Simulation summary

Crystal, Space group, Case, measured, Method, Result
Zr2Ti3N5, R-3m, 1.5 GPa, -, PET-OMat-S (machine-learned potential), average volume per atom 11 A^3/atom
Mo3Sb7, Im-3m, -, -, SevenNet-0 (machine-learned potential), average volume per atom 22 A^3/atom
NbSiC2, P6_3mc, uniaxial strain ε = -2.4% along [11-20], -, PET-OMat-S (machine-learned potential), "strain-induced change in total energy 6.122 meV per atom; σ (uniaxial, tension positive) -6.736 GPa"
WZ InP, -, -, "InP (P63mc): band gap 1.42 eV (nanostructure, 300 K, photoluminescence)", PBEsol, calculated smallest valence-to-conduction band gap at the same k-point 0.634 eV